{"compound": "AlFe2W", "space_group": "Fm-3m, no. 225", "system": "lattice fixed to that of NbFe2Al", "method": "AM05", "magnetic moment [μB/atom]": 0.22}
{"compound": "NbReS4", "space_group": "P-6m2, no. 187", "method": "vdW-DF-cx", "magnetic moment [μB/atom]": 0.02}
{"compound": "WMn", "space_group": "Cmmm", "system": "+3.38% shear strain between [100] and [001]", "method": "DFT-LDA", "magnetic moment [μB/atom]": 0.57}
{"compound": "LiCoF4", "space_group": "I41/amd", "method": "GGA-PBE", "magnetic moment [μB/atom]": 0.67}
{"compound": "Ti3TlNi4O12", "space_group": "R-3", "method": "PBE+U", "magnetic moment [μB/atom]": 0.35}
{"compound": "CdCrSTe", "space_group": "P3m1, no. 156", "system": "under uniaxial strain of +1% in the [1-100] direction, other dimensions fixed", "method": "GGA-PBEsol", "magnetic moment [μB/atom]": 0.87}
{"compound": "Pt3PdFe3", "space_group": "R3", "system": "on the lattice of Co3PdFe3", "method": "GGA-PBE", "magnetic moment [μB/atom]": 1.18}
{"compound": "GdGe2Mn2", "space_group": "I4/mmm, no. 139", "method": "r2SCAN meta-GGA", "magnetic moment [μB/atom]": 2.78, "measured": "saturation moment per atom = 0.62 μB (tetragonal ThCr2Si2-type, 5 K, vibrating sample magnetometry)"}
{"compound": "BaNdO5V2", "space_group": "P4/mmm, no. 123", "method": "GGA-PBEsol", "remark": "doubtful: the run may have ended in a false, metastable or unconverged electronic or spin state", "magnetic moment [μB/atom]": 0.35}
{"compound": "Sb2AlFeO6", "space_group": "Pmm2", "method": "LAK", "remark": "not the ground state", "magnetic moment [μB/atom]": 0.50}
{"compound": "AuCrO2", "space_group": "R-3m, no. 166", "system": "lattice fixed to that of AgCrO2", "method": "GGA-PBEsol", "magnetic moment [μB/atom]": 0.75}
{"compound": "FeB2", "space_group": "P6/mmm", "method": "GGA-PBEsol", "magnetic moment [μB/atom]": 0.21}